DFT results

ordered In$_{0.625}$Ga$_{0.375}$ (C2/m)
functional: SevenNet-0 (machine-learned potential)
remark: doubtful
V/N: 25 Å³/atom

ordered ZnS$_{0.6}$Te$_{0.4}$ (R3m), -1% axial strain in the [11$\bar{2}$0] direction
functional: PET-MAD-S 1.6 (machine-learned potential)
V/N: 23 Å³/atom

KYTi$_2$O$_6$ (P4/mmm)
functional: MACE-MPA-0 (machine-learned potential)
V/N: 12 Å³/atom

NiO2 (I4/m)
functional: PBE+D3(BJ)
V/N: 11 Å³/atom

WReO$_6$ (P4/mmm)
functional: PET-OMAD-S (machine-learned potential)
V/N: 13 Å³/atom

ordered Cd$_{0.25}$Mg$_{0.75}$S$_{0.5}$Se$_{0.5}$ (Cmm2), (001) plane strained biaxially by +1.5%
functional: DFT (PBE)
V/N: 26 Å³/atom

CdGa$_2$SiO$_6$ (P$\bar{6}$m2)
functional: DFT (PBEsol)
V/N: 12 Å³/atom

MgCo$_6$Ge$_6$ (P6/mmm), (0001) plane strained biaxially by +3%
functional: PET-OMAD-S (machine-learned potential)
V/N: 13 Å³/atom
experimental value: unstrained MgCo6Ge6 (P6/mmm): volume = 13.27 Å³/atom (diffraction)

wurtzite AlP
functional: DFT (PBEsol)
V/N: 20 Å³/atom

BaSrZrTiO6 (P42/mmc)
functional: rigid-ion Morse (force field)
V/N: 13 Å³/atom

AuInAl (F-43m)
functional: DFT (PBE)
V/N: 22 Å³/atom

FeB-type ZrSi
functional: DFT (r2SCAN)
V/N: 18 Å³/atom
experimental value: volume = 17.41 Å³/atom (diffraction)

InGa$_2$P$_2$As (Imm2)
functional: DFT (LDA)
V/N: 22 Å³/atom

tetragonal LaC$_2$ (I4/mmm)
functional: rev-vdW-DF2
V/N: 17 Å³/atom
experimental value: volume = 16.95 Å³/atom (diffraction)

wurtzite ZnTe (P6$_3$mc), -3% axial strain in the [0001] direction
functional: bond-order (force field)
V/N: 27 Å³/atom
experimental value: unstrained ZnTe (P63mc): volume = 27.59 Å³/atom (diffraction)

CSi$_3$ (P3m1)
functional: DFT (PBEsol)
V/N: 14 Å³/atom

ZrPtGe (F-43m)
functional: DFT (PBE)
V/N: 20 Å³/atom
experimental value: ZrPtGe (Pnma): volume = 16.91 Å³/atom (295 K, diffraction)

CuGaF$_4$ (R$\bar{3}$m)
functional: DFT (PBE)
V/N: 12 Å³/atom

CdSnO$_2$ (P4mm), at a pressure of 2 GPa
functional: rev-vdW-DF2
V/N: 16 Å³/atom

SiC (P-6m2)
functional: DFT (PBE)
V/N: 11 Å³/atom
experimental value: SiC (R3m): volume = 10.33 Å³/atom (diffraction)

ordered In$_{0.25}$Ga$_{0.75}$N (P3m1), -3% axial strain in the [0001] direction
functional: PET-OMat-S (machine-learned potential)
V/N: 13 Å³/atom

GeBi$_2$Sb$_2$Te$_7$ (P$\bar{3}$m1)
functional: rev-vdW-DF2
V/N: 32 Å³/atom

NaMg2As2 (R-3m)
functional: rev-vdW-DF2
V/N: 23 Å³/atom

Be$_3$Cu (C2/m), (010) plane strained biaxially by -1%
functional: DFT (LDA)
V/N: 8 Å³/atom

fcc Co
functional: DFT (PBE)
V/N: 11 Å³/atom
experimental value: volume = 11.13 Å³/atom (291 K, diffraction)

TiO$_2$ (Fd$\bar{3}$m)
functional: rVV10
V/N: 25 Å³/atom
experimental value: TiO2 (P42/mnm): volume = 10.39 Å³/atom (300 K, diffraction)

ScGe2SbSe5 (P3m1)
functional: rVV10
V/N: 25 Å³/atom

Pb$_4$SnS$_3$Te$_2$ (I4mm), (001) plane strained biaxially by +1.5%
functional: DFT (LDA)
V/N: 29 Å³/atom

ordered AlP$_{0.25}$As$_{0.75}$ (Cm), Cm-ordered, unlike-pair fraction 46%
functional: DFT (LDA)
V/N: 22 Å³/atom

As2SeTe2 (R3m)
functional: PBE+D3(BJ)
V/N: 25 Å³/atom

Au$_2$Ni$_3$Sn$_2$ (Cm), -0.8% axial strain in the [010] direction
functional: PET-OMat-S (machine-learned potential)
V/N: 17 Å³/atom

ordered W$_{0.2}$Mo$_{0.8}$S$_2$ (Cm), (100) plane strained biaxially by +1%
functional: PET-OMat-S+D3(BJ) (machine-learned potential)
V/N: 18 Å³/atom